First-principles data

Formula & Space group & Case & observed & Theory & Remark & Result \\
\hline
C₁₀H₉BrClNO₂ & P2₁, monoclinic & at a pressure of 8 GPa & - & HSE06+D3 & - & calculated Eg^dir 4.572 eV; hole conductivity effective mass (directional harmonic mean) 2.362 mₑ \\
C₉H₇N₅ & P1̄, triclinic & at a pressure of 1.5 GPa & - & HSE06+D3 & - & calculated Eg^dir 4.648 eV \\
silver pyrosilicate (Ag₆Si₂O₇) & P2/c, monoclinic & uniaxial strain ∥ [010]: +1.5% & - & r2SCAN0 & - & calculated Eg^dir 2.727 eV; optical transition energy (median) 8.694 eV \\
C₁₄H₈S₆ & P2₁/c, monoclinic & at a pressure of 3 GPa & - & HSE06+D3(BJ) & doubtful: the cell isn't fully relaxed & calculated Eg^dir 1.851 eV; hole conductivity effective mass (directional harmonic mean) 1.666 mₑ \\
carbon disulfide (CS₂) & Pna2₁, orthorhombic & at a pressure of 1.5 GPa & - & HSE06+D3(BJ) & - & calculated Eg^dir 3.786 eV; enthalpy difference with respect to the Pnma structure 5.50 meV atom⁻¹ \\
Ba3V2O8 & R-3m & - & band gap = 3.57 eV (powder, UV-vis diffuse reflectance) & TASK & - & calculated Eg^dir 4.829 eV \\
scandium thiophosphate (ScPS₄) & P1̄, triclinic & (001) plane strained biaxially by -2.25% & - & MN15 & - & calculated Eg^dir 4.591 eV \\
S2 Se2 Sn1 Ti1 & P3̄m1, trigonal & - & - & r2SCAN+rVV10 & - & calculated Eg^dir 0.485 eV \\
GeSi5 & C222 & - & - & HSE & - & calculated Eg^dir 1.184 eV; hole conductivity effective mass (directional harmonic mean) 0.208 mₑ \\
F6 Pt1 Sr1 & Fm3̄m, cubic & biaxially strained by +4.5% in the (001) plane, cell otherwise fixed & - & DSH & - & calculated Eg^dir 9.267 eV \\
Hg1 Te3 Zn2 & P1, triclinic & uniaxial strain ∥ [001]: -1.2% & - & HSE & - & calculated Eg^dir 0.772 eV; strain energy 0.758 meV atom⁻¹; longitudinal stress in uniaxial tension (+) or compression (−) -0.711 GPa \\
In1 S1 Sb1 Se2 & P3m1, trigonal & uniaxial strain ∥ [112̄0]: -0.5% & - & M05-2X & - & calculated Eg^dir 2.880 eV; optical transition energy (median) 5.891 eV \\
MoW3Te8 & Imm2 & +2% biaxial strain in the (010) plane & - & LAK & - & calculated Eg^dir 0.886 eV \\
Ba1 Cs2 Te4 Zn2 & C2/m, monoclinic & - & - & r²SCAN & - & calculated Eg^dir 1.608 eV \\
Cu2 Hg1 S5 Sc2 & Cm, monoclinic & - & - & HSE & - & calculated Eg^dir 2.095 eV \\
Al4 B1 Ga1 P6 & Cm, monoclinic & uniaxial strain ∥ [010]: +2% & - & GW (G0W0@PBEsol) & - & calculated Eg^dir 1.802 eV \\
Hf2 Pt2 S3 Se5 & P3m1, trigonal & at a pressure of 2 GPa & - & HSE06+D3(BJ) & - & calculated Eg^dir 1.479 eV \\
Cl6 In1 K4 Tl1 & C2/m, monoclinic & (010) plane strained biaxially by +1.5% & - & CAM-B3LYP & - & calculated Eg^dir 7.145 eV \\
C₂H₂N₂S & Pnma, orthorhombic & - & - & r2SCAN+D3(BJ) & - & calculated Eg^dir 2.412 eV \\
Cs2 F6 Rh1 Tl1 & Fm3̄m, cubic & - & - & WC & - & calculated Eg^dir 1.852 eV \\
B6 Sb1 & R3̄m, rhombohedral & - & - & optB88-vdW & - & calculated Eg^dir 2.443 eV \\
CsRbNaYCl6 & F-43m & -2.4% biaxial strain in the (001) plane & - & HSE & - & calculated Eg^dir 6.494 eV \\
PbBi2S4 & R-3m & -3% biaxial strain in the (0001) plane & - & DD-RSH-CAM & - & calculated Eg^dir 1.398 eV \\
Al5 Sb3 Te3 & Pmm2, orthorhombic & biaxially strained by +1.5% in the (001) plane, cell otherwise fixed & - & DD-RSH-CAM & - & calculated Eg^dir 1.508 eV \\